Calculated properties

Q: What does rev-vdW-DF2 give for NbP6O12 (space group R-3)?
A: The volume is 14 Å³/atom.

Task: estimate the DFT-LDA result for Ga₂Co₄FeMn (space group P4/mmm, no. 123).
Answer: volume 11 Å³/atom

Q: What does PET-OMat-S (machine-learned potential) give for Pb₂Ba₃Si₂ (space group Immm, no. 71)?
A: The volume is 36 Å³/atom.

Q: What does r2SCAN meta-GGA give for SnZnCu₂SSe₃ (space group P1, no. 1) (-1% [001] uniaxial strain)?
A: The volume is 22 Å³/atom.

Q: What does DFT (PBEsol) give for In5Al2N3Sb4 (space group R3m)?
A: The volume is 24 Å³/atom.

Task: estimate the r2SCAN+D3(BJ) result for rhombohedral dibismuth tritelluride (space group R3̄m, no. 166) (+1.6% [0001] uniaxial strain).
Answer: volume 35 Å³/atom
Measurements on unstrained Bi2Te3 (R-3m) find a volume of 33.95 Å³/atom (diffraction).

Q: What does DFT-LDA give for BSe (boron monoselenide) (space group Fmm2, no. 42)?
A: The volume is 16 Å³/atom.

Task: estimate the DFT (PBEsol) result for NaBiTi₂O₆ (BNT) (space group P4mm, no. 99) (remark: doubtful: it relaxed to a cell whose proportions differ from the given one's by over 8%).
Answer: volume 12 Å³/atom

Task: estimate the SG4 result for Ag₃AsO₄ (trisilver arsenate) (space group P4̄3n, no. 218) (at a pressure of 6 GPa).
Answer: volume 13 Å³/atom
When Ag3AsO4 (P-43n) at ambient pressure is measured, the volume is 14.31 Å³/atom (diffraction).

Task: estimate the r2SCAN+D3(BJ) result for Mo₃VS₇Se (space group P3m1, no. 156).
Answer: volume 18 Å³/atom

Q: What does SevenNet-0 (machine-learned potential) give for CoRh₅ (space group P4/mmm, no. 123)?
A: The volume is 14 Å³/atom.

Task: estimate the r2SCAN meta-GGA result for KLa2NbO6 (space group R3).
Answer: volume 16 Å³/atom

Task: estimate the r2SCAN meta-GGA result for MoTaO₅ (space group P4/nmm, no. 129).
Answer: volume 14 Å³/atom

Q: What does r2SCAN meta-GGA give for chalcopyrite magnesium silicon arsenide (space group I4̄2d, no. 122)?
A: The volume is 23 Å³/atom.

Q: What does DFT (PBEsol) give for CrSrF₆ (space group R3̄m, no. 166)?
A: The volume is 12 Å³/atom.
In experiments on it, the volume is 12.52 Å³/atom (diffraction).

Q: What does DFT (PBEsol) give for CoFeMn₂ (space group Amm2, no. 38) ((001) plane strained biaxially by -0.5%)?
A: The volume is 10 Å³/atom.

Task: estimate the PET-MAD-S 1.6 (machine-learned potential) result for MgHg2Zn3Se6 (space group Pmm2) (at 2 GPa).
Answer: volume 25 Å³/atom

Q: What does rev-vdW-DF2 give for SnZrMoSe₆ (space group P312, no. 149)?
A: The volume is 24 Å³/atom.

Q: What does r2SCAN meta-GGA give for AlZnNi₄Ti₂ (space group P3̄m1, no. 164)?
A: The volume is 13 Å³/atom.

Q: What does r2SCAN meta-GGA give for CdCuLaAs₂ (space group P3m1, no. 156)?
A: The volume is 23 Å³/atom.

Task: estimate the DFT (PBEsol) result for Y₅Te₇ (space group C2/m, no. 12).
Answer: volume 31 Å³/atom

Task: estimate the EAM (force field) result for Al₄Pt₃Ni₃Co₂ (space group Pm, no. 6) (remark: doubtful: it relaxed to a cell whose proportions differ from the given one's by over 8%).
Answer: volume 13 Å³/atom

Q: What does PET-OMat-S (machine-learned potential) give for Be₂Hg₃Se₄Te (space group R3m, no. 160)?
A: The volume is 26 Å³/atom.

Task: estimate the DFT (PBEsol) result for Ca₂CuO₃ (dicalcium cuprate) (space group Immm, no. 71).
Answer: volume 12 Å³/atom
When it is measured, the volume is 12.56 Å³/atom (diffraction).